DFT results

* CsRb4F5 (space group C2/m, no. 12): DFT (PBEsol) V/N 22.9 Å³/atom
* In4GaN4Sb (space group R3m, no. 160): HSE06 hybrid DFT V/N 17.9 Å³/atom
* YAuIn (space group P-62m, no. 189): WC V/N 22.3 Å³/atom [measured: volume 22.24 Å³/atom (diffraction)]
* In5Ga2As7 (space group I-4m2): PET-OMAD-S (machine-learned potential) V/N 26.6 Å³/atom
* Co2AgSi2 (space group P4/mbm, no. 127): DFT (PBEsol) V/N 11.8 Å³/atom
* MoVS2Se2 (space group P3m1, no. 156), under 2 GPa: BEEF-vdW V/N 19.0 Å³/atom
* TiAg3 (space group P63/mmc, no. 194): SCAN+rVV10 V/N 16.9 Å³/atom
* Mg4STe3 (space group Cm), -2% biaxial strain in the (001) plane: DFT-LDA V/N 29.5 Å³/atom